Simulation summary

Formula, Symmetry, Case, measured, Theory, Remark, Result
Co2NiIn2, R3m, on the lattice of Co2NiAl2, -, r2SCAN+rVV10, -, D(E) averaged from about 0.2 eV below to about 0.2 eV above EF 0.790 states/eV per atom; DOS spin polarization near EF -55.34 %; largest atomic spin magnetic moment 1.454 Bohr magnetons
Ti3AuZn2, P4mm, -, -, DFT-r2SCAN, -, ΔEf -0.27 eV/atom
Ga4B2As3Sb3, P3m1, +1.5% biaxial strain in the (0001) plane, -, DFT-HSE06, -, atomic volume 23.2 Å3/atom
K3Sc3Te5Se, Cm, -, -, DFT-HSE06, -, hole effective mass mh* harmonically averaged over directions 0.324 m₀; polycrystalline shear modulus in the Voigt-Reuss-Hill approximation 20.85 GPa; aggregate Young's modulus Y (VRH) 51.77 GPa; highest phonon frequency at q = 0 for the cell used in the calculation 253.1 1/cm; mixing enthalpy with respect to R-3m KScSe2 and R-3m KScTe2 8.664 meV atom⁻¹; polycrystalline Poisson's ratio ν (Hill average) 0.242
ordered Ga0.2In0.8As, Cm, -, -, DFT-HSE06, -, atomic volume 27.3 Å3/atom
Sc2N, P63mc, -, -, DFT (LDA), -, B0 111 GPa
ordered In0.8Al0.2Sb, I-4, -, -, DFT-HSE06, -, computed VBM–CBM gap 0.64 eV
KSr2InBr6, R3, -, -, rMS-RPBEl, -, computed minimum vertical band gap 4.193 eV
Au2HgGeTe4, I-42m, -, -, DFT-PBEsol, -, elastic stiffness c33 60.09 GPa; elastic stiffness c44 22.39 GPa; polycrystalline Poisson's ratio ν (Hill average) 0.373; longitudinal sound velocity vl (polycrystalline) 3.032 km/s; transverse acoustic velocity vT in polycrystalline form 1.364 km/s; Debye temperature from elastic constants 145.8 K
SrAl4, I4/mmm, on the lattice of SrMg4, -, DFT-r2SCAN, -, ⟨dNN⟩ 2.829 Å; avg. NN distance at the Al site (10 neighbors) 3.314 Å
KZrO3, C2/m, -, -, DFT-HSE06, -, lowest q = 0 optical phonon frequency ν_opt (minus sign if imaginary) 95.83 1/cm
HfTiNbPd, P4mm, -, -, MS2, -, computed VBM–CBM gap 0.00 eV
LaPtIn3, I4mm, -, -, DFT-HSE06, without LO-TO splitting, highest phonon wavenumber at q = 0 (without LO–TO splitting) 192 1/cm
PbCdS2, C2/m, -, -, rVV10, -, ΔEf -0.66 eV/atom
CaIrO3-type magnesium metagermanate, -, "+2.25% uniaxial strain along [010], other dimensions held", "unstrained MgGeO3 (Pbca): optical gap 5.68 eV (polycrystal, 295 K, diffuse reflectance)", DFT-HSE06, -, computed VBM–CBM gap 4.54 eV
Sr2Na2AsPO8, Amm2, -, -, DFT-PBEsol, -, ΔEf -2.38 eV/atom